First-principles data

formula, symmetry, case, functional, remark, net magnetic moment [μB per atom], expt.
Ag3V4CaO12, No. 204, -, r²SCAN, -, 0.05, -
Ru3O4, No. 227, -, GGA-PBEsol, -, 0.08, -
MnCrSeTe, No. 156, in the CrFeSeTe lattice, PW91, -, 1.56, -
RuTiSr2O6, No. 123, -, GGA-PBEsol, -, 0.06, -
CuBa2TeO6, No. 139, -, GGA-PBE, -, 0.10, -
Co2Cu3Ag8O10, No. 8, -, r²SCAN, -, 0.00, -
MnCu3, No. 47, in the Cu3Zn lattice, RPBE, -, 0.93, -
NiPtCoFe, No. 47, -2% uniaxial strain parallel to [010], GGA-PBEsol, -, 1.37, "unstrained Fe0.25Co0.25Ni0.25Pt0.25 (alloy, Fm-3m): saturation moment per atom 1.456 μB (50 K, isothermal magnetization curve)"
VTiO4, No. 119, -, LDA, -, 0.14, -
FeRuBi2O6, No. 123, -, GGA-PBE, -, 0.55, -
MnTe, No. 194, ε_biax = +1.5% in the (11-20) plane, LDA, -, 0.00, -
CoSe2, Pa-3, on the lattice of CoTe2, PW91, -, 0.33, -
Fe7W, Im-3m, +0.75% shear strain between [110] and [001], GGA-PBEsol, -, 1.73, -
MnHfSr2O6, No. 123, "(001) plane strained biaxially by +2.4%, remaining dimensions unchanged", RPBE, not the ground state, 0.30, -
Fe3Sb, Pm-3m, -, GGA-PBE, doubtful, 2.00, -
rock-salt NdSe, -, -, r²SCAN, -, 1.81, -
Co9Mn3O16, No. 115, -, PBE+U, -, 0.07, -
FeSe, No. 67, "uniaxially strained by +3% along [010], zero transverse strain", rev-vdW-DF2, -, 0.00, -
NiTi2O5, Cmcm, -, r²SCAN, -, 0.00, -
MnCuK2F6, No. 99, -, PBE+U, -, 0.00, -
VSn2S6, P-3m1, -1% biaxial strain in the (0001) plane, LDA, -, 0.11, -
Cu3Mn2Sb4, P63/mmc, -, GGA-PBE, -, 0.56, -
Al8MnLa2, No. 123, -, GGA-PBE, -, 0.14, -
Ni6PtCo3Fe2, No. 6, -, r²SCAN, -, 1.32, -
rhombohedral CrCl3, R-3, -, HSE, -, 0.75, "saturation moment per atom 0.75 μB (rhombohedral low-temperature phase, in a saturating field, 2 K, magnetization)"
Cr2ZnS4, No. 227, in the CdCr2S4 lattice, r²SCAN, -, 0.86, "unstrained Cr2ZnS4 (Fd-3m): saturation moment per atom 0.8571 μB (single crystal, in a saturating field, 1.5 K, pulsed-field magnetisation)"
Fe6NbGe6, No. 191, -, GGA-PBE, -, 0.00, -
Co2NCl, No. 156, -, GGA-PBEsol, -, 0.32, -
CrWN2, No. 164, in the WMoN2 lattice, GGA-PBEsol, -, 0.33, -
Cu3Au-type Pt3V, -, -, r²SCAN, -, 0.34, "saturation moment per atom 0.025 μB (4.2 K, high-field magnetization to 150 kOe)"
Mn5VP4, No. 36, -, GGA-PBE, -, 0.73, -
cubic Ni4N, -, -, GGA-PBEsol, -, 0.32, -